Computed values

DFT (r2SCAN) predicts that A15 Nb3Pt (Pm-3n, cubic) has a volume of 17.3 A^3/atom. When it is measured, the volume is 17.16 Å³/atom (diffraction).
DFT (r2SCAN) predicts that the AsCo3GaSiTa3(111) surface (C222, orthorhombic) (spin-unpolarized) (remark: may be polar) has a surface energy of 2.79 J/m^2.
r²SCAN+rVV10 predicts that S5Ti (Cmcm, orthorhombic) has a density of 2.84 g/cc, a signed distance to the hull of all other phases (positive above) of 103 meV/atom, a cohesive energy per atom of 4.05 eV atom⁻¹ and an electronic DOS g(E_F) of 0.00 per eV per atom.
DFT (r2SCAN) gives CdCoGe (P4/nmm, tetragonal) a bulk modulus of 102 GPa.
DFT (r2SCAN) predicts that 2H-AlP has a shear modulus of elasticity of 50 GPa and a Young's modulus of 126 GPa.
r²SCAN+U gives Cr8PaTiSn7As7O48 (C2) a volume of 10.5 A^3/atom.
DFT (r2SCAN) predicts that the Ni2SiZn(110) surface (P4/mmm, tetragonal) (spin-unpolarized) has a surface energy of 1.46 J/m^2.
DFT (r2SCAN) gives Ir8K24O33 (Amm2, orthorhombic) (remark: the magnetic order is undecided) a magnetic moment of 0.12 μB/atom.
hybrid DFT (HSE06) gives BeCN2 (Cmc21) a computed min. direct gap of 3.48 eV.
r²SCAN+rVV10 gives BCLi (P6_3/mmc, hexagonal) a density of 2.18 g/cc, a signed distance to the hull of all other phases (positive above) of -88 meV/atom and a cohesive energy per atom of 5.66 eV atom⁻¹.
r²SCAN+rVV10 predicts that a neutral vacancy on the Ag sublattice (v_Ag) in Ag3Se4V (P-43m, cubic) (Ag-rich conditions) has a defect formation energy of 0.43 eV.
DFT (r2SCAN) predicts that CeN8Ti7 (Fm-3m, cubic) has a formation enthalpy of -1.78 eV atom⁻¹.